Simulation summary

Cs$_2$SiCl$_5$Br in I4mm, no. 107
functional: PBEsol
compression modulus: 12 GPa

V$_4$Si$_2$CN in P-3m1, no. 164
functional: HSE06
compression modulus: 237 GPa

Nb$_2$TaC$_2$ in C2/c, no. 15
functional: HSE06
compression modulus: 257 GPa

Mg3HfAu4 in P4/mmm
functional: PBEsol
compression modulus: 100 GPa

Mg$_7$Tl in P-6m2, no. 187
functional: MACE-MPA-0 (machine-learned potential)
compression modulus: 35 GPa

NbAuGa in P-6m2, no. 187
functional: PBEsol
compression modulus: 178 GPa

TaNbWMo in F-43m
functional: SevenNet-l3i5 (machine-learned potential)
compression modulus: 233 GPa

fluorite-type AuIn$_2$
functional: PBEsol
compression modulus: 70 GPa

VFePd$_4$ in Cmmm, no. 65
functional: PBEsol
remark: doubtful
compression modulus: 196 GPa

Ga$_2$TaBiO$_8$ in Cmmm, no. 65, at 6 GPa
functional: r2SCAN
compression modulus: 235 GPa

AuPd$_2$InSn$_4$ in P-3m1, no. 164
functional: PBEsol
compression modulus: 84 GPa

Au₂HgSnSSe₃ in Cm
functional: PET-OMAD-S (machine-learned potential)
compression modulus: 34 GPa

MgIr$_2$Pb$_2$ in Pmmn, no. 59
functional: PBEsol
compression modulus: 118 GPa

Co2Cu4AgTi in Pmm2
functional: EAM (force field)
compression modulus: 121 GPa

Au$_3$Ni$_5$ in I-4m2, no. 119
functional: PBEsol
compression modulus: 202 GPa

AlB2-type CrB$_2$
functional: PBEsol
compression modulus: 256 GPa
observed: bulk modulus = 240.2 GPa (single crystal, 300 K, rectangular parallelepiped resonance)